Formula, Space group, System, Method, Remark, Result, expt.
TaLi3S4, P-43m, -, DFT-PBEsol, -, total (electronic + ionic) dielectric constant 3.9, -
NiAs-type MgTe, P6_3/mmc, under biaxial strain of +3% in the (11-20) plane, DFT-PBEsol, -, average volume per atom 26.8 Å³ per atom, unstrained MgTe (P63mc): volume = 33.00 Å³/atom (diffraction)
Pt6Mg2C, Fm-3m, -, PET-MAD-S 1.6 (machine-learned potential), -, average volume per atom 14.7 Å³ per atom, -
ordered KSbS0.5Se1.5, P1, -, DFT (LDA), doubtful: it includes the strain energy of another functional's geometry, formation energy from the elements -0.68 eV per atom, -